| compound | symmetry | case | experiment | method | remark | calculated VBM–CBM gap [eV] |
|---|---|---|---|---|---|---|
| ScFe | Pm-3m | - | - | MS0 | - | 0.00 |
| Sr<sub>3</sub>Be<sub>3</sub>Sb<sub>2</sub>AsH<sub>3</sub> | R3 | - | - | HSE06 | - | 2.06 |
| TiNiSi<sub>4</sub> | R-3m | - | - | HSE12s | - | 0.00 |
| hcp Zr | - | [11-20], [0001] shear strain component = +4.5% | unstrained Zr (P63/mmc): band gap 0 eV (a metal, no gap) | SCAN | - | 0.00 |
| CsBiSe2 | R3m | - | - | r2SCAN+D4 | - | 1.32 |
| Na<sub>2</sub>YBiTe<sub>4</sub> | P2/m | - | - | B3PW91 | - | 2.32 |
| Y<sub>2</sub>Co<sub>3</sub>Al | R-3m | - | - | vdW-DF-cx | - | 0.00 |
| ZnCd2SeTe2 | P3m1 | - | - | PBEsol | doubtful: the gap is so narrow that the bands may be crossed or inverted | 0.07 |
| ZrCu3S4 | I-42m | - | - | HSE06 | - | 0.00 |
| ordered Sn<sub>0.25</sub>Si<sub>0.75</sub> | R3m | +1.6% (0001) biaxial strain, out-of-plane dimension fixed | - | r2SCAN | - | 0.47 |
| ordered TiTe<sub>2.5</sub>S<sub>0.5</sub> | Pm | - | - | HSE06+D3(BJ) | - | 0.00 |